Simulation summary

compound & space group & case & theory & remark & heat of formation [eV per atom] & lab value \\
\hline
rhombohedral Cu1 Ga2 La1 Pt4 & R-3m & - & rev-vdW-DF2 & doubtful: it includes the strain energy of another functional's geometry & -0.7 & - \\
orthorhombic ordered Ga$_{0.6}$Al$_{0.4}$P$_{0.8}$Sb$_{0.2}$ & Imm2 & - & PBEsol & - & -0.4 & - \\
orthorhombic ordered In$_{0.2}$Al$_{0.8}$P$_{0.4}$As$_{0.6}$ & Imm2 & - & HSE06 & - & -0.6 & - \\
rhombohedral Pd3 S2 & R32 & - & PBEsol & - & -0.3 & - \\
hexagonal Ag4 Cd6 Sr1 & P-6m2 & - & HSE06 & - & -0.1 & - \\
orthorhombic Al1 La1 Mg1 Ni1 & Cmc2$_{1}$ & - & r²SCAN-L & doubtful: it includes the strain energy of another functional's geometry & -0.4 & - \\
orthorhombic Al1 Ba1 Sn3 Sr1 Zn4 & I2$_{1}$2$_{1}$2$_{1}$ & - & MS-PBEl & doubtful: it includes the strain energy of another functional's geometry & -0.4 & - \\
orthorhombic ordered Hf$_{2}$Te$_{0.25}$Se$_{0.25}$S$_{0.5}$ & Imm2 & - & PET-OMat-S (machine-learned potential) & - & -0.8 & - \\
Cu2Au2InSb & Imm2 & - & PBEsol & - & 0.0 & - \\
triclinic ordered CdSi$_{0.5}$Ge$_{0.5}$P$_{1.5}$As$_{0.5}$ & P1 & - & WC & doubtful: it includes the strain energy of another functional's geometry & -0.1 & - \\
monoclinic Ag1 O2 Pt1 & C2/m & - & MACE-MPA-0 (machine-learned potential) & - & -0.4 & - \\
orthorhombic Ni4 Si4 Ti3 & Immm & - & BEEF-vdW & doubtful: it includes the strain energy of another functional's geometry & -0.7 & - \\
rhombohedral Ag2 Ba1 Pd1 & R-3m & - & r2SCAN & - & -0.3 & - \\
InGaAl3P5 & Imm2 & - & HSE06 & - & -0.6 & - \\
tetragonal Nb1 Rh3 Ti2 & P4/mmm & - & PBEsol & - & -0.7 & - \\
orthorhombic Cu2 Ge1 Hg1 Te4 & Pmn2$_{1}$ & - & SG4 & doubtful: it includes the strain energy of another functional's geometry & 0.0 & - \\
orthorhombic ZrO$_{2}$ (zirconia) & Pbcn & - & SCAN & doubtful: it includes the strain energy of another functional's geometry & -3.8 & ZrO2 (P21/c): formation enthalpy = -1101 kJ/mol (at 298.15 K) \\
Cs2AgBiBr6 & Fm-3m & - & MS2 & doubtful: it includes the strain energy of another functional's geometry & -1.2 & - \\
NiAl4 & I4/mmm & - & LDA & - & -0.3 & - \\
monoclinic Co1 Cu2 & P2/m & - & optB88-vdW & doubtful: it includes the strain energy of another functional's geometry & 0.1 & - \\
orthorhombic Al1 Ga2 N3 & Cmc2$_{1}$ & - & LDA & doubtful: it includes the strain energy of another functional's geometry & -1.0 & - \\
monoclinic Ni1 Pt2 Ru5 & C2/m & - & r2SCAN & - & 0.1 & - \\
monoclinic As1 Sb2 Te2 & C2/m & - & r²SCAN+D3(BJ) & - & -0.1 & - \\
rhombohedral Mn3 Ni1 Se6 & R-3 & - & MACE-MPA-0 (machine-learned potential) & - & -0.4 & - \\
cubic Mo1 Ni5 & F-43m & - & MS-PBEl & doubtful: it includes the strain energy of another functional's geometry & 0.0 & - \\
tetragonal Al5 Nb1 Ni2 & I4/mmm & - & PBEsol & - & -0.5 & - \\
Pd2PtSn2 & Cmc21 & - & LDA & doubtful: it includes the strain energy of another functional's geometry & -0.4 & - \\
monoclinic ordered HfPtS$_{1.5}$Se$_{2.5}$ & Cm & nanosheet, thickness 1 layer & PET-OMat-S+D3(BJ) (machine-learned potential) & - & -0.8 & - \\
tetragonal Fe1 Hf2 In1 & P4/mmm & - & r2SCAN & - & -0.1 & - \\
tetragonal ordered Mg$_{0.2}$Cd$_{0.8}$Se & I-4 & - & BEEF-vdW & doubtful: it includes the strain energy of another functional's geometry & -0.7 & - \\
changchengite (IrBiS) & - & - & PET-OMAD-S (machine-learned potential) & - & -0.3 & - \\
triclinic ordered Cd$_{0.8}$Zn$_{0.2}$Se$_{0.8}$S$_{0.2}$ & P1 & - & PET-OMat-S (machine-learned potential) & - & -0.6 & - \\